We ran rev-vdW-DF2 on GaY2BP4 (space group Pm) (on the lattice of GaIn2BP4) (remark: doubtful: the gap is so narrow that the bands may be crossed or inverted) and found that its calculated band gap is 0.13 eV.
We ran optB86b-vdW on Sn2TaSe4Te2 (space group C2/m) (+1% biaxial strain in the (001) plane) and found that its calculated band gap is 0.00 eV.
We ran PBEsol on SrThBr₆ (space group R-3) (+2% equibiaxial strain in (0001), other strain components zero) and found that its calculated band gap is 4.05 eV.
When Cs2SnBrCl3I2 (space group Fmm2) (+3% biaxial strain in the (100) plane, other dimensions held) is calculated with HSE06, the calculated band gap is 2.02 eV.
When LaAgAl₆ (space group P4/mmm) (lattice parameters set to SrAgAl₆ values) is calculated with r2SCAN-L, the calculated band gap is 0.00 eV.
We ran HISS on YAl₂N₃ (space group Cmc2₁) (lattice parameters set to InAl₂N₃ values) and found that its calculated band gap is 4.35 eV.
When 10H-SiC (space group P3m1) (4 GPa) is calculated with HSE06, the calculated band gap is 2.93 eV. As measured, SiC (6H, P63mc) at ambient pressure has a band gap of 2.86 eV (300 K).
When CdBeZn₂S₄ (space group P3m1) (+6.75% [1-100]/[0001] shear strain) is calculated with HISS+SOC, the calculated band gap is 3.40 eV.
When Ni2AgZn (space group P4/mmm) is calculated with WC, the calculated band gap is 0.00 eV.
We ran HSE06 on GaTaO4 (space group F-43m) and found that its calculated band gap is 6.38 eV. In the lab, GaTaO4 (P2/c) shows a band gap of 4.61 eV (powder, diffuse reflectance).
When BeTe (space group P4₂/mnm) is calculated with SOGGA11-X, the calculated band gap is 4.30 eV. When BeTe (F-43m) is measured, the band gap is 2.8 eV.
We ran HSE06 on Na₃TaS₄ (space group I-42m) and found that its calculated band gap is 3.77 eV.
We ran HSE06 on ordered HfTa₀.₅Nb₀.₅C₂ (space group Pmm2) and found that its calculated band gap is 0.00 eV.
When ordered Sc₀.₈₇₅Al₀.₁₂₅N (space group P4/mmm) is calculated with r2SCAN+D3(BJ)-ATM, the calculated band gap is 0.37 eV.
When Au₂InScSe₃S (space group P1) is calculated with HSE06, the calculated band gap is 1.74 eV.
We ran HSE06 on ZrNbAl₆ (space group C2/m) and found that its calculated band gap is 0.00 eV.